Simulation summary

| Formula | Space group | Case | Method | Remark | Result | observed |
|---|---|---|---|---|---|---|
| Ga$_{2}$GeSnTe$_{2}$ | R3m, No. 160 | - | HSE06 | - | theoretical minimum vertical gap between the valence and conduction bands 0.69 eV; theoretical band gap with SOC 0.58 eV | - |
| BCaClN$_{2}$Sr | Pnma, No. 62 | - | HSE06 | - | theoretical minimum vertical gap between the valence and conduction bands 4.33 eV | - |
| BeMgP$_{4}$Si$_{2}$ | P2$_{1}$, No. 4 | - | HSE06 | - | theoretical minimum vertical gap between the valence and conduction bands 2.12 eV; density ρ 2.37 g cm⁻³ | - |
| CdP$_{4}$Zn | C222$_{1}$, No. 20 | - | HSE06 | - | theoretical minimum vertical gap between the valence and conduction bands 2.21 eV; theoretical band gap with SOC 1.91 eV | - |
| Ca$_{2}$Cd$_{2}$S$_{5}$Sr | R3m, No. 160 | - | r2SCAN+rVV10 | - | theoretical minimum vertical gap between the valence and conduction bands 3.06 eV | - |
| ordered In$_{0.5}$Al$_{0.5}$Cl$_2$ | P2$_1$/c | - | r²SCAN | - | theoretical minimum vertical gap between the valence and conduction bands 4.46 eV | - |
| GaO$_{4}$V | I$\bar{4}$3d, No. 220 | - | HSE06 | - | theoretical minimum vertical gap between the valence and conduction bands 5.36 eV | - |
| PbTb2I2 | No. 164 | - | HSE06 | 4f levels left out | theoretical minimum vertical gap between the valence and conduction bands 0.80 eV | - |
| BNORa | R$\bar{3}$c, No. 167 | - | HSE06 | - | theoretical minimum vertical gap between the valence and conduction bands 3.62 eV | - |
| ScClF2 | Cmcm | - | HSE06+D3 | - | theoretical minimum vertical gap between the valence and conduction bands 5.66 eV | - |
| cubic Na$_{2}$O$_{4}$W | - | - | HSE06 | - | theoretical minimum vertical gap between the valence and conduction bands 6.76 eV | - |
| Mg$_{2}$O$_{6}$PbZr | R$\bar{3}$, No. 148 | - | HSE06 | - | theoretical minimum vertical gap between the valence and conduction bands 3.46 eV; theoretical band gap with SOC 3.42 eV | - |
| NaErGeO4 | Pnma | - | HSE06 | 4f levels left out | theoretical minimum vertical gap between the valence and conduction bands 5.65 eV; theoretical band gap with SOC 5.52 eV | - |
| V2O5 | P42/mbc | - | HSE06 | - | theoretical minimum vertical gap between the valence and conduction bands 2.70 eV; density ρ 2.57 g cm⁻³; ΔE vs. competing phases -40 meV/atom | V2O5 (Pmmn): smallest direct gap = 2.3 eV (powder, diffuse reflectance); V2O5 (α, Pmmn): density = 3.4 g/cm³ |
| ClF$_{2}$Sn | Cm, No. 8 | - | HSE06 | - | theoretical minimum vertical gap between the valence and conduction bands 4.42 eV | - |
| Mn2SnO6 | P42/mnm | - | HSE06 | - | theoretical minimum vertical gap between the valence and conduction bands 2.25 eV | - |
| Mg$_{2}$O$_{9}$Sc$_{2}$Ti$_{2}$ | P$\bar{3}$c1, No. 165 | - | HSE06 | - | theoretical minimum vertical gap between the valence and conduction bands 5.68 eV; density ρ 3.90 g cm⁻³; ΔE vs. competing phases 26 meV/atom | - |
| As$_{2}$Ca$_{2}$Mg$_{3}$P$_{2}$Zn | Pm, No. 6 | - | HSE06 | - | theoretical minimum vertical gap between the valence and conduction bands 1.78 eV | - |
| Ag$_{2}$In$_{2}$Li$_{3}$O$_{10}$Sc$_{3}$ | P$\bar{3}$m1, No. 164 | - | r²SCAN | - | theoretical minimum vertical gap between the valence and conduction bands 3.16 eV | - |
| Ba$_{3}$O$_{6}$U | R$\bar{3}$, No. 148 | - | HSE06 | - | theoretical minimum vertical gap between the valence and conduction bands 4.24 eV | - |
| BiNb3O9 | P21 | no spin | r²SCAN | - | theoretical minimum vertical gap between the valence and conduction bands 3.08 eV | - |
| BiO$_{3}$Rb$_{3}$ | P2$_{1}$3, No. 198 | - | HSE06 | - | theoretical minimum vertical gap between the valence and conduction bands 4.39 eV; theoretical band gap with SOC 4.28 eV | - |
| NbOCl2 | C2 | - | HSE06 | - | theoretical minimum vertical gap between the valence and conduction bands 1.96 eV; theoretical band gap with SOC 1.87 eV | - |
| AgBCuGaS$_{4}$ | P222$_{1}$, No. 17 | - | HSE06 | - | theoretical minimum vertical gap between the valence and conduction bands 2.83 eV | - |